Simulation summary

compound, symmetry, method, remark, result, measured
Cr, Im-3m, SCAN, in its own antiferromagnetic order, total magnetic moment per atom 0.00 μB/atom, -
CInTi2, "P63/mmc, hexagonal", vdW-DF-cx, -, mean atomic volume 14.7 Å^3/atom, -
cesium silver antimony chloride double perovskite, -, r2SCAN, -, mean atomic volume 30.7 Å^3/atom, "volume = 30.32 Å³/atom (213 K, diffraction)"
halite (sodium chloride), -, B3LYP, without LO-TO splitting, highest-frequency Γ mode without LO–TO splitting 148 1/cm, "NaCl (Fm-3m): highest zone-centre phonon = 164 cm⁻¹ (film, far-infrared transmission)"